a La₃MnGa₃Ge₂(101̄0) slab [P6̄2m] (t_film = 18.7 Å) was studied in DFT-PBEsol (remark: not the ground state), where its net magnetic moment μ equals 0.29 Bohr magnetons per atom.

Within DFT-PBEsol, a Mn₃P(100) slab [I4̄] (t_film = 8.8 Å) (remark: doubtful) is found to have a net magnetic moment μ of 0.42 Bohr magnetons per atom.

The (110) surface of Ti2V2GaS8 [Imm2] (9.7 Å film) was studied in DFT-HSE06, where its net magnetic moment μ equals 0.38 Bohr magnetons per atom.

Sr₂Ag₂NiO₂Se₂ [I4/mmm] was studied in PBEsol+SOC, where its net magnetic moment μ equals 0.09 Bohr magnetons per atom.

Within DFT-r2SCAN, a double perovskite Sc₂MnNiO₆(010) slab (t_film = 8.0 Å) (remark: not the ground state) is found to have a net magnetic moment μ of 0.50 Bohr magnetons per atom.

Within DFT-r2SCAN, a MgCo₅Ga₄(110) slab [P4/mmm] (t_film = 4.1 Å) (remark: doubtful) is found to have a net magnetic moment μ of 0.72 Bohr magnetons per atom.

Within DFT-HSE06, a slab model of the (110) surface of NaBa₂RuO₆ (approximately 12 Å thick, with S on the outermost O sites) is found to have a net magnetic moment μ of 0.20 Bohr magnetons per atom.

Within GAM, Ni₅Cu [P6̄m2] is found to have a net magnetic moment μ of 0.52 Bohr magnetons per atom.

CoSeBr [Pmmn] was studied in DFT (LDA), where its net magnetic moment μ equals 0.00 Bohr magnetons per atom.

Within DFT-PBEsol, a CoAgCu₂(112̄0) slab [R3m] (t_film = 3.9 Å) is found to have a net magnetic moment μ of 0.44 Bohr magnetons per atom.

Ti₈Mn₂Co₃Rh₃ [I4/mmm] was studied in MS0 (remark: doubtful), where its net magnetic moment μ equals 0.23 Bohr magnetons per atom.

MnGaGe [P4/nmm] was studied in SOGGA, where its net magnetic moment μ equals 0.55 Bohr magnetons per atom. Experimentally, it has a net moment of 0.553 μB/atom (at 4.2 K, from the saturation magnetisation).

Within DFT-PBEsol, a XA-type Fe₂CoSi(110) slab (t_film = 7.8 Å) is found to have a net magnetic moment μ of 1.27 Bohr magnetons per atom.

A sheet of CoC4N2H8O4 [C2/m] (2 layers) was studied in rVV10, where its net magnetic moment μ equals 0.16 Bohr magnetons per atom.

BaVNiP₂ [I4̄m2] was studied in DFT-PBEsol, where its net magnetic moment μ equals 0.19 Bohr magnetons per atom.

Within MGGAC, a FeHgO(100) slab [C2/m] (t_film = 4.3 Å) is found to have a net magnetic moment μ of 1.33 Bohr magnetons per atom.

an orthorhombic iron tetraboride(001) slab (t_film = 7.5 Å) was studied in DFT-r2SCAN, where its net magnetic moment μ equals 0.09 Bohr magnetons per atom.

a Ti₂Cu₃Al(100) slab [Cmmm] (t_film = 8.3 Å) was studied in DFT-r2SCAN, where its net magnetic moment μ equals 0.37 Bohr magnetons per atom.

Within DFT-HSE06, MnFe3Co [Cm] is found to have a net magnetic moment μ of 2.70 Bohr magnetons per atom.

A 2D sheet of V₂SnPt₂Se₁₀ [Cm] (1-layer) was studied in HSE06+D3(BJ), where its net magnetic moment μ equals 0.13 Bohr magnetons per atom.

Within DFT-HSE06, a Fe₂ZnAl(100) slab [I4̄m2] (t_film = 7.2 Å) is found to have a net magnetic moment μ of 1.42 Bohr magnetons per atom.

MnCo₃ [R3̄m] was studied in DFT-HSE06 (remark: doubtful: the result may owe much to the strain of another method's geometry), where its net magnetic moment μ equals 2.29 Bohr magnetons per atom. In experiments on Co0.75Mn0.25 (alloy, Fm-3m), the saturation moment per atom is 0.5 μB (magnetisation).

Within DFT-PBEsol, a Co₂NiAg(100) slab [I4/mmm] (t_film = 7.1 Å) is found to have a net magnetic moment μ of 1.06 Bohr magnetons per atom.

Within SCAN+rVV10, a 2D sheet of MnSn₂O₂Cl₂ [C2/m] (2 layers thick) (remark: not the ground state) is found to have a net magnetic moment μ of 0.71 Bohr magnetons per atom.

a HfCrRuAl(110) slab [F4̄3m] (t_film = 19.8 Å) was studied in mBEEF, where its net magnetic moment μ equals 0.77 Bohr magnetons per atom.

Eu₂Ca₄Sn₅Pb₃ [C2] was studied in DFT-PBEsol, where its net magnetic moment μ equals 0.99 Bohr magnetons per atom.

Mn₂Fe₂CoPd₂Ni [Fmmm] was studied in BEEF-vdW, where its net magnetic moment μ equals 1.92 Bohr magnetons per atom.

Within vdW-DF-cx, Fe₃Pt₂Ni [P4/mmm] is found to have a net magnetic moment μ of 1.65 Bohr magnetons per atom.

Within DFT-r2SCAN, Ca2Fe2O4BrCl [Cm] is found to have a net magnetic moment μ of 1.00 Bohr magnetons per atom.

a Fe₃Pd₅(110) slab [P4/mmm] (t_film = 3.8 Å) was studied in DFT-HSE06, where its net magnetic moment μ equals 1.51 Bohr magnetons per atom.

Within DFT-r2SCAN, La₂FeCoSn₂N₂ [P4̄m2] is found to have a net magnetic moment μ of 0.47 Bohr magnetons per atom.

Within DFT-HSE06, a slab model of the (010) surface of manganese orthogermanate (Mn₂GeO₄) (approximately 14 Å thick, with Zn on the outermost Mn sites) is found to have a net magnetic moment μ of 0.95 Bohr magnetons per atom.